crystal	space group	case	experiment	method	remark	result
TiTa2NbC4	Cmmm	-	-	PET-MAD-S 1.6 (machine-learned potential)	-	VRH shear modulus G 161.5 GPa; Young's modulus E in the Hill approximation 398.5 GPa; Hill-averaged Poisson ratio 0.234
HfZr2TiSi4	Pm	-	-	PBE	-	E_f -0.85 eV atom⁻¹
Ti3Ag	Imm2, #44	-	-	LDA	doubtful: it includes the strain energy of another functional's geometry	E_f 0.08 eV atom⁻¹
(0001)-oriented hexagonal sodium antimonide surface	-	19.1 Å thick film	Na3Sb (P63/mmc): electron affinity = 2.1 eV	SCAN	-	conduction band minimum below the vacuum level 1.95 eV
GeSi2	C2/m	-	-	RPBE	-	calculated max. energy gap near EF 0.671 eV; calculated energy gap between occupied and unoccupied states 0.671 eV
PbZnO2	P4mm, #99	freestanding sheet, number of layers: 3	-	LDA	doubtful: the gap is so narrow that the bands may be inverted	harmonic mean of the directional hole effective masses 0.547 mₑ
IrCoCu2Al4	P4mm	-	-	r²SCAN	-	density of states within about 0.4 eV of the Fermi energy 0.206 states/eV per atom; electron spin polarization in an energy window around EF 23.42 %; highest spin moment of any atom 0.919 Bohr magnetons
FeB-type HfSi	Pnma	(100) surface, 3.4 Å film	-	PET-MAD-S 1.6 (machine-learned potential)	-	surface energy 2.58 J m⁻²
(11-20)-oriented Zn2SSe surface	R3m, #160	3.9 Å thick film	-	PBE	doubtful: it includes the strain energy of another functional's geometry	surface energy 0.25 J m⁻²
(010)-oriented CoNiSi2 surface	Pmc21, #26	17.5 Å thick film	-	PBE	-	⟨dNN⟩ 2.264 Å; height difference between the highest and lowest nuclei in the film 16.52 Å; minimum nearest-neighbour distance 2.212 Å
(101)-oriented SrNi2As2 surface	I4/mmm, #139	11.6 Å thick film	-	PBE	-	vacuum work function 4.38 eV
CaY2Te2Se2	P2/m, #10	-	-	PBEsol	-	average volume per atom 30.4 Å³ per atom
3R-gallium selenide	-	freestanding sheet, number of layers: 2	-	PBE+D3(BJ)	-	electron effective mass 0.14 mₑ
LaZn3PbSi	P63/mmc, #194	-	-	PET-OMat-S (machine-learned potential)	-	VRH shear modulus G 10.98 GPa; Young's modulus E in the Hill approximation 30.98 GPa; maximum zone-centre vibrational frequency of the computational cell 197.9 cm⁻¹; Hill-averaged Poisson ratio 0.411; longitudinal wave velocity of the polycrystalline aggregate 3.174 km/s; shear sound speed (polycrystalline) 1.232 km/s
(100)-oriented SnSiO4 surface	I-4, #82	10.5 Å thick film	-	PBE	-	surface energy 0.71 J m⁻²
Mg2ZnO3	P-3m1, #164	Au at the Zn position (Au_Zn), site fraction 1/4	-	PBEsol	-	substitution energy E_sub 4.72 eV
NbW2MoSe8	P-6m2	Br substituting for Se (site 3 of 4), 1 in 24	-	rev-vdW-DF2	-	density of states within about 0.4 eV of the Fermi energy 0.281 states/eV per atom
TiNbCN	P4/mmm, #123	-	-	LDA (VWN)	-	density of states within about 0.2 eV of the Fermi energy 0.378 states/eV per atom; average electron speed at the Fermi level 7.236 10⁵ m/s
WSSe	P-6m2, #187	neutral S vacancy defect (Vac_S) (site 1 of 2), cell size N_atoms = 48	WSSe (P3m1): optical gap = 1.84 eV (film, 1 layer, photoluminescence band centre)	PBE+D3(BJ)	-	calculated max. energy gap near EF 0.327 eV; calculated energy gap between occupied and unoccupied states 0.327 eV
AgAl5	C2/m	-	-	PBEsol	-	density of states within about 0.2 eV of the Fermi energy 0.360 states/eV per atom
(010)-oriented Ti3SeS2 surface	Cm, #8	8.2 Å thick film	-	RPBE	-	vacuum work function 3.24 eV
(001)-oriented CrB-type strontium monosilicide surface	-	12.2 Å thick film	-	r²SCAN+rVV10	-	vacuum work function 2.95 eV
Cu2GaBSe4	I-4	-	-	LDA	-	unit-cell edge length a 5.337 Å; c lattice constant 10.38 Å; theoretical density 5.880 g/cm³; ⟨dNN⟩ 2.181 Å; minimum nearest-neighbour distance 2.065 Å
layered perovskite potassium tetrafluoromanganate(II)	-	(001)-oriented surface, 13.1 Å thick film	-	PBEsol	-	magnetization M 0.71 μB per atom
(10-10)-oriented 1T-platinum ditelluride surface	-	10.5 Å thick film	-	PBEsol	-	surface energy 0.67 J m⁻²
TaMo3S8	P-6m2, #187	Cl at the S position (Cl_S) (site 4 of 4), site fraction 1/24	-	PBE+D3(BJ)	-	substitution energy E_sub 1.15 eV
Ge2Si	C2/m, #12	neutral Si vacancy defect (Vac_Si) (next to 2 Ge and 2 Si), Si-rich limit, 36-atom supercell	-	PBEsol	-	formation energy E_f 2.45 eV
(11-20)-oriented CdZn4S5 surface	R3m, #160	7.7 Å thick film	-	MACE-MPA-0 (machine-learned potential)	-	surface energy 0.35 J m⁻²
NaSn2	Fmmm	(100) surface, 11.6 Å film	-	PBEsol	doubtful	density of states within about 0.2 eV of the Fermi energy 0.377 states/eV per atom
Ga2BP3	Cc	S substituting for P (site 2 of 3), 1 in 18	-	LDA	-	unit-cell edge length a 6.197 Å; lattice constant b 10.89 Å; c lattice constant 6.113 Å; mean distance between the dopant and the closest atom 1.987 Å; relative change in volume per atom -0.150 %
Bi2OS2	P4/nmm, #129	freestanding sheet, number of layers: 2	Bi2OS2 (P4/nmm): optical gap = 0.99 eV (from a Tauc plot that assumes a direct transition, at an unstated temperature, by diffuse reflectance, on a powder)	HSE06@PBE	-	calculated minimum direct band gap 0.914 eV
tin dioxide (SnO2)	I4/m, #87	-	SnO2 (rutile, P42/mnm): formation enthalpy = -138.8 kcal/mol	PBEsol+D3(BJ)	doubtful: it includes the strain energy of another functional's geometry	E_f -1.60 eV atom⁻¹